Simulation summary

1. CdHgSTe (R3m), at 0.5 GPa: MACE-MPA-0 (machine-learned potential) (remark: without LO-TO splitting) ω_max(Γ) 225 1/cm
2. Cu2GaInO4 (P-3m1): vdW-DF-cx enthalpy of formation -1.3 eV per atom
3. Pb2SbVO6 (Amm2): DFT (PBE) enthalpy of formation -1.6 eV per atom
4. KLaZr2O6 (P4/mmm), at 5 GPa: DFT (PBEsol) a 4.051 Å, c-axis lattice parameter 8.244 Å, ρ 5.603 g cm⁻³, mean nearest-neighbour (NN) spacing 2.195 Å, min. Zr–1NN distance 2.041 Å, maximum first-shell bond length around zirconium 2.081 Å
5. BeBrCl (Pbam): GLLB-SC average electron effective mass 0.62 m₀
6. LaVO3 (Pnma), +0.5% biaxial strain in the (001) plane: DFT (PBE) maximum first-shell bond length around oxygen 2.028 Å, strain perpendicular to the (001) plane -0.487 %
7. TiCoNiSi6 (P3m1): DFT (PBEsol) (remark: doubtful: the average over energy may be far from the value at the Fermi level itself, and can even change the other way) DOS within ~0.2 eV of EF 0.254 states/eV per atom
8. CaZrAs2 (R-3m): DFT (PBE) enthalpy of formation -1.2 eV per atom
9. Y2C3 (diyttrium tricarbide) (I-43d), -1% uniaxial strain along [111]: DFT (PBEsol) mean atomic volume 13 Å³/atom
10. InTiCN (P4/mmm): AM05 DOS within ~0.2 eV of EF 0.327 states/eV per atom, average electron speed at the Fermi level 5.323 10⁵ m/s
11. w-boron nitride, at 8 GPa: MS2 mean atomic volume 6 Å³/atom [observed: BN (F-43m) at ambient pressure: volume = 5.91 Å³/atom (diffraction)]
12. HfGeO4 (P-4m2): DFT (PBEsol) average electron effective mass 0.23 m₀
13. GaAl3N4 (Pm), -3% uniaxial strain along [100]: PBE+D3(BJ) hole effective mass (harmonic mean over directions) 0.640 m₀
14. Sb2Te3, sheet: r2SCAN meta-GGA a 4.294 Å, mean nearest-neighbour (NN) spacing 3.037 Å, thickness between the outermost atoms 7.371 Å
15. YIn2GaO6 (R3): DFT (PBE) theoretical energy band gap 2.0 eV
16. Bi8Te9 (R-3m), +0.75% biaxial strain in the (0001) plane: PBE+D4 energy difference ΔE with respect to the unstrained lattice 0.835 meV per atom, average of the two in-plane principal stresses (tension taken as positive) 0.501 GPa
17. TaNb2N3 (Immm): WC (remark: doubtful: it includes the strain energy of another functional's geometry) enthalpy of formation -1.3 eV per atom
18. TiSiC2 (P63mc), +3% biaxial strain in the (0001) plane, other dimensions held: PET-MAD-S 1.6 (machine-learned potential) energy difference ΔE with respect to the unstrained lattice 26.64 meV per atom, average of the two in-plane principal stresses (tension taken as positive) 11.37 GPa
19. MnSbO3 (C2/c), spins alternating (100) planes: DFT (PBE) mean atomic volume 13 Å³/atom
20. MnFePtNi (Pmmm), +1.5% uniaxial strain along [100]: DFT (PBE) net magnetization 1.8 Bohr magnetons per atom
21. Ge3BiGaTe6 (R3m), +1.2% biaxial strain in the (0001) plane: vdW-DF-cx (remark: doubtful: the average over energy may be far from the value at the Fermi level itself, and can even change the other way) DOS within ~0.4 eV of EF 0.367 states/eV per atom
22. SnGeSiN4 (Pm), +5.4% shear strain between [010] and [001]: DFT (PBE) theoretical Eg^dir 1.586 eV
23. KTi2CP (P4mm): DFT (PBEsol) (remark: doubtful) DOS within ~0.2 eV of EF 0.316 states/eV per atom
24. ScInAl2N4 (I-4), -1% biaxial strain in the (001) plane: LAK theoretical energy band gap 3.2 eV
25. YAlN2 (R3m): DFT (PBE) bulk modulus 129 GPa
26. InAlAsP (R3m): GW (G₀W₀@PBE) theoretical Eg^dir 1.527 eV
27. SnP2S6, ultrathin sheet, +4% biaxial strain in its plane: PBE+D3 electron affinity χ 5.3 eV
28. CoNiO4, ultrathin sheet, +1% uniaxial strain along a shortest lattice vector: DFT (PBE) DOS within ~0.2 eV of EF 0.423 states/eV per atom, spin polarization near the Fermi level -93.44 %, largest local spin magnetic moment μ_spin 0.761 μ_B
29. Ga4AsSb3 (Amm2), Amm2 order with 42% unlike pairs: r2SCAN meta-GGA mean atomic volume 27 Å³/atom
30. CdZn4Te5 (I-4m2): DFT (PBE) mean atomic volume 31 Å³/atom
31. RuNiCuAl3 (Cmcm): DFT (PBEsol) enthalpy of formation -0.3 eV per atom
32. BeSeO4 (beryllium selenate) (I-4), on the lattice of BeSO4: MACE-MPA-0 (machine-learned potential) softest optical mode frequency at q = 0 (negative if unstable) 197.4 1/cm